{"compound": "TmPt3", "space_group": "Pm-3m, no. 221", "method": "HSE06+D3", "remark": "4f moments left out", "magnetic moment [μB per atom]": 0.06}
{"compound": "hexagonal MnPtGa", "space_group": "P63/mmc", "method": "DFT-r2SCAN", "formation energy [eV per atom]": -0.66}
{"compound": "Li2Pd3B", "space_group": "P4_332, no. 212", "method": "r2SCANh", "formation energy [eV per atom]": -0.48}
{"compound": "TlSe-type TlInSe2", "method": "BLYP", "lattice constant a [Å]": 8.635, "lattice constant c [Å]": 7.156, "expt.": "a = 8.064, c = 6.833 Å (diffraction)"}
{"compound": "Sr(N3)2", "space_group": "Fddd, no. 70", "method": "r2SCAN+D3", "static dielectric constant": 6.1, "expt.": "static permittivity = 8.3"}
{"compound": "monoclinic HfO2", "method": "DFT-PBEsol", "calculated least direct gap [eV]": 4.02, "expt.": "smallest direct gap = 5.61 eV (monoclinic, powder, 300 K, diffuse reflectance)"}
{"compound": "scheelite-type BaWO4", "method": "r2SCAN+D4, under hydrostatic pressure", "bulk modulus [GPa]": 65, "expt.": "bulk modulus = 57 GPa"}
{"compound": "gamma-Ag2WO4", "space_group": "Fd-3m, no. 227", "method": "DFT-PBE", "calculated least direct gap [eV]": 1.64, "expt.": "band gap = 3.21 eV (powder, diffuse reflectance)"}
{"compound": "NH4Cl", "space_group": "P-43m, no. 215", "method": "optB88-vdW", "volume [Å³ per atom]": 9.3}
{"compound": "Ba2BiInSe5", "space_group": "Cmc2_1, no. 36", "method": "revPBE", "lattice constant a [Å]": 4.398, "lattice constant b [Å]": 19.666, "lattice constant c [Å]": 13.592, "expt.": "a = 4.328, b = 19.117, c = 13.181 Å (293 K, diffraction, on the paper's own axes)"}
{"compound": "MoOCl2", "space_group": "C2/m, no. 12", "method": "revPBE", "remark": "it relaxed far from the starting structure", "volume [Å³ per atom]": 26.7}
{"compound": "TlCuSe2", "space_group": "I-42d", "method": "r2SCAN, corrected for spin-orbit coupling", "formation energy [eV per atom]": -0.30, "expt.": "formation enthalpy = -97.22 kJ/mol (298 K, EMF with liquid electrolyte)"}
{"compound": "YVO4", "space_group": "I4_1/amd, no. 141", "method": "PBE0", "lattice constant a [Å]": 7.122, "lattice constant c [Å]": 6.263, "expt.": "a = 7.107, c = 6.303 Å (295 K, powder XRD)"}
{"compound": "rock-salt BaS", "space_group": "Fm-3m", "method": "DFT-PBE", "elastic constant C33 [GPa]": 89.9, "elastic constant C44 [GPa]": 18.7, "elastic constant C66 [GPa]": 18.7}
{"compound": "rocksalt CsH", "space_group": "Fm-3m, no. 225", "method": "BEEF-vdW", "formation energy [eV per atom]": -0.22, "expt.": "formation enthalpy = -13.5 kcal/mol (rock-salt)"}
{"compound": "Ti2AlN", "space_group": "P63/mmc", "method": "OFR2", "lattice constant a [Å]": 2.966, "lattice constant c [Å]": 13.563, "expt.": "a = 2.994, c = 13.61 Å (H phase, hexagonal)"}
{"compound": "Fe2As", "space_group": "P4/nmm", "method": "rev-vdW-DF2", "isotropic shear modulus [GPa]": 39.7, "isotropic Young's modulus [GPa]": 110, "isotropic Poisson's ratio": 0.381, "elastic constant C11 [GPa]": 203, "elastic constant C12 [GPa]": 95.0, "elastic constant C13 [GPa]": 134}
{"compound": "IrSe2", "space_group": "Pnma, no. 62", "method": "DFT-r2SCAN", "formation energy [eV per atom]": -0.42}
{"compound": "Ni31Si12", "space_group": "P321", "method": "HSE06+D3", "formation energy [eV per atom]": -0.57, "expt.": "formation enthalpy = -1850 kJ/mol, or -0.4459 eV/atom"}
{"compound": "rock-salt CrN", "space_group": "Fm-3m", "method": "AM05", "remark": "the mean of the levels into which its lower symmetry splits it; the same as its TO mode, since it is a metal in this method", "LO phonon at Γ [cm⁻¹]": 200}
{"compound": "Ba2HgS5", "space_group": "Pnma", "system": "on the r2SCAN+rVV10 structure", "method": "HISS", "calculated least direct gap [eV]": 3.13}
{"compound": "Mn3O4", "space_group": "I4_1/amd, no. 141", "system": "r2SCAN+U relaxed structure", "method": "G0W0@HSE06", "calculated band gap [eV]": 3.36}
{"compound": "FeGe(OH)6", "space_group": "P1, no. 1", "method": "r2SCAN+D3", "remark": "D3 may have made this false", "spin moment of Fe [μB]": 3.47}
{"compound": "LuCd4O(BO3)3", "space_group": "Cm, no. 8", "method": "vdW-DF3-opt2", "calculated band gap [eV]": 2.03}
{"compound": "2H-MoSe2", "system": "at the r2SCAN+rVV10 geometry", "method": "G0W0@r2SCAN", "calculated least direct gap [eV]": 1.76, "expt.": "smallest direct gap = 1.55 eV (single crystal, 300 K, A exciton transition energy, exciton binding not added, piezoreflectance)"}
{"compound": "rocksalt EuO", "method": "rVV10", "isotropic shear modulus [GPa]": 64.8, "isotropic Young's modulus [GPa]": 162, "isotropic Poisson's ratio": 0.246, "elastic constant C11 [GPa]": 218, "elastic constant C12 [GPa]": 50.2, "elastic constant C13 [GPa]": 50.2, "expt.": "C11 = 192 GPa (78 K), C12 = 42.5 GPa (78 K)"}
{"compound": "Sc3CrO6", "space_group": "R-3, no. 148", "method": "LAK", "magnetic moment [μB per atom]": 0.30}
{"compound": "BeAlSiO4(OH)", "space_group": "P2_1/c, no. 14", "method": "PBE0", "formation energy [eV per atom]": -2.69, "expt.": "formation enthalpy = -2533 kJ/mol (euclase, 298 K)"}
{"compound": "FeB-type YPt", "method": "MS2", "volume [Å³ per atom]": 21.8}
{"compound": "celestine (SrSO4)", "space_group": "Pnma, no. 62", "system": "at the r2SCAN geometry", "method": "DFT-PBEsol", "remark": "on the structure from r²SCAN", "electronic permittivity": 2.83}
{"compound": "berthierite (FeSb2S4)", "space_group": "Pnma", "method": "vdW-DF3-opt2", "magnetic moment [μB per atom]": 0.00}
{"compound": "spinel ZnCr2O4", "method": "HSEsol", "calculated band gap [eV]": 4.47}